Calculated properties

vacancy-ordered double perovskite Cs₂PdI₆ | WC | V/N: 38.8 Å³/atom
h-BN (P63/mmc), started as P63/mmc | rev-vdW-DF2 | bulk elastic modulus: 139 GPa [expt.: bulk modulus 25.6 GPa (hexagonal layered, AA' stacking)]
tetragonal MnFeNi₆ (P4/mmm) | MEAM (force field) | elastic constant C44: 101.0 GPa | polycrystalline Poisson's ratio ν (Hill average): 0.302 | speed of sound (longitudinal, polycrystalline): 5.829 km/s | v_t (polycrystal): 3.102 km/s | Debye temperature from elastic wave velocities: 460.4 K
tetragonal ordered Zr₀.₅Ti₀.₅O₂ (P4̄m2), pressure: 2 GPa | GGA-PBE (remark: doubtful) | m_h* (harmonic average over directions): 1.191 m_0
Pd2Si (Fm-3m) | LAK | DOS within ~0.2 eV of E_F: 0.582 states/eV per atom | mean carrier speed at the Fermi energy: 5.973 10⁵ m/s
cubic V (Im3̄m) | r2SCAN+rVV10 | DOS within ~0.2 eV of E_F: 1.644 states/eV per atom | mean carrier speed at the Fermi energy: 4.166 10⁵ m/s | directionally averaged bare plasma frequency: 8.238 eV | product of resistivity and electron mean free path, averaged over directions: 3.529 10⁻¹⁶ Ω m² [expt.: plasma energy 4.92 eV (from infrared Drude fit, optical)]
HfWZrC3 (P-3m1), at 15 GPa | r²SCAN | V/N: 11.3 Å³/atom
CsTlClBr (P4mm) | DFT-LDA | formation energy per atom: -1.59 eV per atom
orthorhombic SnO (Pmn2₁) | GW (G0W0@PBE) | computed VBM–CBM gap: 2.13 eV [expt.: SnO (P4/nmm): band gap 0.7 eV]
monoclinic B₆N₅P (Cm), -1.2% biaxial strain parallel to (001) | GGA-PBE | total energy per atom referenced to zero strain: 4.876 meV per atom | mean in-plane stress σ_∥ (positive = tensile): -9.289 GPa
trigonal HfMoN₂ (P3̄m1) | GGA-PBEsol | formation energy per atom: -1.07 eV per atom
orthorhombic ordered Sn₀.₂₅Si₀.₇₅C (Amm2) | GGA-PBEsol | maximum first-shell Sn–neighbour separation r_max: 2.108 Å
orthorhombic Ga₄As₃Bi (Pmm2), ε_biax = +1.5% in the (001) plane, all other strains zero | LAK | DOS within ~0.2 eV of E_F: 0.005 states/eV per atom
orthorhombic ordered GaP₀.₅As₀.₂₅Sb₀.₂₅ (Pmm2) | HSE | computed smallest direct gap: 1.258 eV
α-PbO2-type GeO2 (Pbcn) | GGA-PBEsol (remark: doubtful) | m_h* (harmonic average over directions): 0.820 m_0
monoclinic ordered Ta₀.₅Nb₀.₅Mo (P2/m) | SevenNet-l3i5 (machine-learned potential) | bulk elastic modulus: 222 GPa
AlTaO4 (C2/m), -1% biaxial strain in the (001) plane | GGA-PBEsol | V/N: 11.6 Å³/atom [expt.: unstrained AlTaO4 (C2/m): volume 11.73 Å³/atom (diffraction)]
CsPbCl3 (Pm-3m), on the lattice of CsPbBr3 | RPBE | bulk elastic modulus: 9 GPa [expt.: CsPbCl3 (orthorhombic perovskite, Pnma): bulk modulus 19 GPa (300 K, high-pressure synchrotron powder XRD)]
monoclinic ordered HfSnS₃.₅Te₀.₅ (Cm) | rev-vdW-DF2 | computed VBM–CBM gap: 0.00 eV
trigonal CaGa₂H₂ (P3̄m1) | r²SCAN (remark: doubtful) | average nearest-neighbor distance ⟨d_NN⟩: 1.837 Å
monoclinic AuSbS₂ (C2/m), pressure: 1 GPa | GGA-PBE | cell parameter a: 6.978 Å | unit-cell edge length b: 3.857 Å | c-axis lattice parameter: 7.352 Å | D_calc: 7.385 g/cm3 | average nearest-neighbor distance ⟨d_NN⟩: 2.624 Å | minimum first-shell distance around S: 2.569 Å
cubic ordered Mg₀.₅Zn₀.₅In₂O₄ (F4̄3m) | GGA-PBE (remark: doubtful) | m_h* (harmonic average over directions): 1.622 m_0
hexagonal NbO₂ (P6₃/mmc) | PBE+D3(BJ) | V/N: 12.3 Å³/atom [expt.: NbO2 (I41/a): volume 11.71 Å³/atom (diffraction)]
SnGeO4 (F-43m), on the lattice of TiGeO4 | GGA-PBE (remark: without LO-TO splitting) | top zone-centre optical mode: 1129 1/cm
monoclinic Ta₃VSe₁₀ (Cm), +2% biaxial strain parallel to (001) | GGA-PBE | V/N: 30.7 Å³/atom
W₃S₅Se, sheet, +2.25% uniaxial strain along the shortest lattice vector, other dimensions fixed | GGA-PBEsol | computed VBM–CBM gap: 1.74 eV
cubic Pt₃In (Pm3̄m), lattice parameters set to Cd₃In values | GGA-PBE | DOS within ~0.2 eV of E_F: 1.270 states/eV per atom | mean carrier speed at the Fermi energy: 2.380 10⁵ m/s | elastic constant C11: 5.55 GPa | elastic constant C12: -9.26 GPa | elastic constant C44: -7.56 GPa
tetragonal ReMn₅Pt₂ (P4/mmm), -1.5% biaxial strain parallel to (001) | DFT-LDA | magnetic moment: 0.31 μ_B/atom
rhombohedral InAlSe₃ (R3̄c), pressure: 8 GPa | HSE | computed smallest direct gap: 1.080 eV
PdIn (Pm-3m) | r²SCAN | DOS within ~0.2 eV of E_F: 0.315 states/eV per atom | mean carrier speed at the Fermi energy: 11.05 10⁵ m/s
rhombohedral ScB₅N₆ (R32) | PBE+D3(BJ) | V/N: 9.5 Å³/atom
cubic Nb (Im3̄m) | GGA-PBEsol | V/N: 17.4 Å³/atom [expt.: volume 18.07 Å³/atom (diffraction)]